First-principles data

## CdSnSb2 [#122]
optB88-vdW results
formation energy from the elements: -0.02 eV atom⁻¹

## Ta [#229], 1.5 GPa
SCAN results
average DOS within approximately ±0.2 eV of the Fermi level: 1.282 states/eV per atom
average band velocity magnitude at E_F: 6.319 10⁵ m/s

## In3Se2S [#8]
PBE+D3(BJ) results
volume: 28.3 Å³/atom

## Li2AsPS6 [#8], (100) plane strained biaxially by +2%
r²SCAN results
calculated band gap: 1.79 eV

## antifluorite Li2Te [Fm-3m], +2.25% uniaxial strain along [001]
GGA-PBE results
minimum optical phonon frequency ω_min at the Γ point (imaginary modes negative): 240.5 cm-1

## AgGaSeS [#24]
WC results
calculated direct gap E_g,dir: 0.640 eV
measured: AgGaSeS (alloy, I-42d): band gap = 2.33 eV (nanostructure, UV-vis absorption edge extrapolation)

## HfZrO4 [#115], (001) plane strained biaxially by +1.5%
r²SCAN results
remark: without LO-TO splitting
highest Γ-point phonon frequency: 652 cm-1

## Cu2CdSnO4 [I4mm], at 10 GPa
r²SCAN+D3(BJ) results
relative change in volume ΔV/V_0: -9.195 %